Simulation summary

HSE06 predicts that spinel CdIn2O4 [Fd-3m] has a computed Eg of 2.53 eV.
In the lab, SrGa2O4 (P21/c) shows a volume of 14.42 Å³/atom (diffraction). HSE06 gives strontium gallate [Ama2, no. 40] a cell volume per atom of 14.8 A^3/atom.
r²SCAN gives AlTi4N3 [P6_3/mmc, no. 194] (species: O2) a −ΔE_rxn for O2 uptake of 10.14 eV per molecule and a first-step O2 uptake by mass of 11.7 %.
r²SCAN gives the (101) surface plane of L10 CuAu (remark: on (101), next to Au and Cu) a final-state energy for NH3 dissociation onto adjacent sites (r2SCAN) of 0.72 eV.
r²SCAN gives Ag8CuHg4Ge3O16 [P1, no. 1] (remark: the magnetic order is undecided) a magnetization M of 0.03 Bohr magnetons per atom.
r2SCAN+rVV10 predicts that ordered Mg0.5Hg0.25Cd0.25Se [I-42m, no. 121] has a computed smallest valence-to-conduction band separation at the same k-point of 1.50 eV.
a learned potential, on slabs that it relaxed and DFT didn't gives AgAsS [Pnma] an average surface energy of the equilibrium crystal shape from slabs relaxed with a machine-learned potential rather than DFT of 0.49 J m⁻², a surface area share of the dominant form in the equilibrium morphology (slabs relaxed by ML potential, not DFT) of 29 %, a Wulff shape flatness (MLIP-relaxed slabs, no DFT relaxation) of 1.15, a Wulff shape elongation (MLIP-relaxed slabs, no DFT relaxation) of 1.13 and a sphericity Ψ of the Wulff construction from slabs optimized with a machine-learned interatomic potential and not with DFT of 0.94.
r²SCAN gives Mn2B3 [Cmcm, no. 63] (non-spin-polarized) a bulk modulus K of 314 GPa.